{"formula": "Ag2 As1 I1 Pb1", "sg": "P3m1, trigonal", "case": "-0.75% biaxial strain in the (0001) plane", "xc": "PBEsol", "lowest optical phonon at the zone centre (negative if imaginary) [cm⁻¹]": 32.66}
{"formula": "Mo2Co3Ni3", "sg": "P4mm", "case": "on the lattice of Fe2Co3Ni3", "xc": "PBE", "density of states within about 0.2 eV of the Fermi level [states/eV per atom]": 1.140}
{"formula": "B7 N8 Sc1", "sg": "Cmm2, orthorhombic", "xc": "rev-vdW-DF2", "electron effective mass [electron masses]": 0.80}
{"formula": "O6 Pb2 Ti1 Zr1", "sg": "P4mm, tetragonal", "case": "-2% uniaxial strain along [001]", "xc": "PBE", "volume [Å³ per atom]": 14.1}
{"formula": "Mg3 S2 Se1", "sg": "I-4m2, tetragonal", "xc": "MACE-MPA-0 (machine-learned potential)", "volume [Å³ per atom]": 24.6}
{"formula": "Cd1 O2 Sn1", "sg": "P4mm, tetragonal", "xc": "LDA", "computed band gap [eV]": 0.49}
{"formula": "SnGeSi5C5", "sg": "Cm", "case": "-2% biaxial strain in the (001) plane", "xc": "PET-MAD-S 1.6 (machine-learned potential)", "volume [Å³ per atom]": 16.8}
{"formula": "Ag2 Cu2 O6 Te1", "sg": "C2/m, monoclinic", "xc": "PBEsol", "hole mass (harmonic mean over directions) [m_e]": 2.226, "largest spin moment on one atom [μB]": 0.530}
{"formula": "WMoS2Se2", "sg": "P-6m2", "case": "+3% biaxial strain in the (0001) plane, other dimensions held", "xc": "GFN1-xTB (tight binding)", "remark": "doubtful: it relaxed to a cell whose proportions differ from the given one's by over 8%", "lowest optical phonon at the zone centre (negative if imaginary) [cm⁻¹]": 19.75}
{"formula": "MgMnOTe", "sg": "Pm", "xc": "r2SCAN", "density of states within about 0.4 eV of the Fermi level [states/eV per atom]": 0.256, "spin polarisation near the Fermi level [%]": 9.22, "largest spin moment on one atom [μB]": 4.131}
{"formula": "Al1 N1", "sg": "F-43m, cubic", "xc": "HSE06@PBE", "computed smallest direct gap [eV]": 5.347, "measured": "Al1 N1 (F-43m): smallest direct gap = 5.93 eV (film, spectroscopic ellipsometry)"}
{"formula": "CaCl2-type VO2", "xc": "PBE+D2", "remark": "doubtful: it includes the strain energy of another functional's geometry", "formation energy [eV per atom]": -2.43, "measured": "VO2 (P21/c): formation enthalpy = -172 kcal/mol (298 K)"}
{"formula": "Ge2 Pd3 Pt2 V3", "sg": "P3m1, trigonal", "xc": "PBEsol", "volume [Å³ per atom]": 16.6}
{"formula": "C4 Mo1 Ta1 V2", "sg": "C2/m, monoclinic", "xc": "PBE", "density of states within about 0.2 eV of the Fermi level [states/eV per atom]": 0.456}
{"formula": "Ge1 O12 Si4 Sn1", "sg": "C2, monoclinic", "case": "+2% biaxial strain in the (001) plane", "xc": "PBE", "electron effective mass [electron masses]": 0.67}
{"formula": "O2 Ti1", "sg": "Pnma, orthorhombic", "xc": "PBE", "volume [Å³ per atom]": 17.0, "measured": "O2 Ti1 (P42/mnm): volume = 10.39 Å³/atom (diffraction)"}
{"formula": "Ag2 Au5", "sg": "R-3m, rhombohedral", "case": "-1.5% biaxial strain in the (0001) plane", "xc": "EAM (force field)", "volume [Å³ per atom]": 16.7}
{"formula": "NaAgClBr", "sg": "R3m", "case": "+1.5% biaxial strain in the (0001) plane", "xc": "PBEsol", "computed smallest direct gap [eV]": 2.180}
{"formula": "Br1 Ga2 N1", "sg": "R3m, rhombohedral", "case": "at 1 GPa", "xc": "MACE-MPA-0 (machine-learned potential)", "volume [Å³ per atom]": 20.7}
{"formula": "PtBiSb", "sg": "R3", "case": "-1% biaxial strain in the (0001) plane", "xc": "PBE", "volume [Å³ per atom]": 25.2}
{"formula": "Ir1 O6 Pb2 Sr1", "sg": "Fm-3m, cubic", "xc": "PBEsol", "lattice constant a [Å]": 8.429, "density [g/cm³]": 8.763, "mean distance to the nearest neighbour [Å]": 2.157}
{"formula": "Al1 Ga1 Sb2", "sg": "P3m1, trigonal", "xc": "PBE", "elastic Debye temperature [K]": 260.1}
{"formula": "Cl3 Mn2 N3 Y2", "sg": "P-6m2, hexagonal", "xc": "r2SCAN", "magnetic moment [μB per atom]": 0.73}
{"formula": "Nb1 O2", "case": "ultrathin sheet, +0.8% uniaxial strain along a shortest lattice vector", "xc": "r2SCAN", "remark": "doubtful: the cells may differ in a second way, such as a distortion that only some of them made, so their differences needn't come from the stated change", "density of states within about 0.2 eV of the Fermi level [states/eV per atom]": 0.619, "energy relative to the unstrained cell [meV/atom]": -1.371, "uniaxial stress, positive in tension [N/m]": 0.634}
{"formula": "1T-GeS2", "xc": "GW (G0W0 from PBE)", "computed band gap [eV]": 1.28, "measured": "GeS2 (phase not stated): band gap = 3.4 eV"}
{"formula": "Se2 V1", "case": "ultrathin sheet, -3% uniaxial strain along a shortest lattice vector", "xc": "PBE", "mean distance to the nearest neighbour [Å]": 2.481, "height between the outermost atoms [Å]": 3.190, "shortest distance from V to its first shell of neighbours [Å]": 2.481, "longest distance from V to its first shell of neighbours [Å]": 2.505, "transverse strain in the plane [%]": 0.560}
{"formula": "FeB", "sg": "Pnma", "case": "-0.5% biaxial strain in the (001) plane", "xc": "MACE-MPA-0 (machine-learned potential)", "energy relative to the unstrained cell [meV/atom]": 0.596, "mean in-plane stress, positive in tension [GPa]": -2.486}
{"formula": "Sn1 Te3 Tl2", "sg": "C2/m, monoclinic", "case": "+2.4% biaxial strain in the (001) plane", "xc": "LDA", "volume [Å³ per atom]": 34.1}
{"formula": "Cu9 Ni1 Pt2", "sg": "P4/mmm, tetragonal", "xc": "PET-OMAD-S (machine-learned potential)", "volume [Å³ per atom]": 11.9}
{"formula": "Cd3 Se1 Te2", "sg": "P3m1, trigonal", "case": "at 4.5 GPa", "xc": "PBEsol", "computed band gap [eV]": 0.38}
{"formula": "SnSi3C4", "sg": "P3m1", "case": "+3% biaxial strain in the (0001) plane", "xc": "PBEsol", "volume [Å³ per atom]": 12.3}
{"formula": "Ag1 Mg1 Y1", "sg": "P-62m, hexagonal", "case": "on the lattice of YAgGe", "xc": "PBEsol", "bulk modulus [GPa]": 95}